Simulation summary

SnSi3O8 in Pmmm (+2% biaxial strain in the (001) plane, other dimensions held) was studied in GGA-PBEsol, where its mean electron effective mass equals 0.31 m_e.
Within revPBE, Ir6 Mo1 Si6 in P6/mmm, no. 191 is found to have a density of states within about 0.4 eV of the Fermi level of 0.444 states/eV per atom, a spin polarisation near the Fermi level of 17.89 % and a largest spin moment on one atom of 1.460 μB.
thortveitite-type indium pyrosilicate (+2.4% strain along [100], no Poisson relaxation) was studied in GGA-PBEsol, where its mean electron effective mass equals 0.34 m_e.
Within PET-OMat-S (machine-learned potential), Ag1 Ni2 Te4 in Fd-3m, no. 227 is found to have a volume of 24.6 Å³/atom.
4Hb-tantalum(IV) selenide was studied in LDA, where its volume equals 20.3 Å³/atom. In experiments on it, the volume is 21.67 Å³/atom (diffraction).
ordered Mg0.375Zn0.625O in P3m1, no. 156 (+3% strain along [1-100], no Poisson relaxation) was studied in GGA-PBEsol, where its calculated band gap equals 1.02 eV.
Within GGA-PBEsol, Na1 O1 Tl1 in P63mc, no. 186 (-0.5% biaxial strain parallel to (0001)) is found to have a volume of 19.6 Å³/atom.
ordered V5Sn1.5Si1.5 in P-62m, no. 189 (-2.4% biaxial strain parallel to (10-10)) was studied in SCAN, where its density of states within about 0.4 eV of the Fermi level equals 0.726 states/eV per atom.
Within GGA-PBEsol, ordered Sc0.5Ga0.5N in P4/mmm, no. 123 (at 6 GPa) is found to have a volume of 10.3 Å³/atom.
A sheet of MoTe4Br (+2% uniaxial strain in its plane, at right angles to a shortest lattice vector) was studied in HSE06@PBE, where its ionization energy equals 5.25 eV.
Hf1 N3 Nb1 Zr1 in I4mm, no. 107 (+1.6% biaxial strain parallel to (001)) was studied in r²SCAN, where its volume equals 11.9 Å³/atom.
ScTaPd6 in P4/mmm (+1.5% uniaxial strain along [110]) was studied in GGA-PBEsol, where its volume equals 15.2 Å³/atom.
Within GGA-PBEsol, Mn2NiZn in P4/mmm (-1% uniaxial strain along [100]) is found to have a net magnetic moment of 1.89 μB/atom.
Within GGA-PBE, PdNi9Al2 in P4/mmm (-1% biaxial strain in the (001) plane) is found to have a lattice constant a of 3.564 Å, a lattice constant c of 10.85 Å, a density of 8.295 g/cm³, a mean distance to the nearest neighbour of 2.515 Å, a shortest distance from Al to its first shell of neighbours of 2.515 Å and a longest distance from Al to its first shell of neighbours of 2.520 Å.
Within PET-OMAD-S (machine-learned potential), a sheet of Sb2S3 (diantimony trisulfide) (remark: without LO-TO splitting) is found to have a highest zone-center phonon frequency of 298 cm-1.
Cd1 Hf2 in I4/mmm, no. 139 was studied in GGA-PBE, where its formation energy equals -0.08 eV/atom.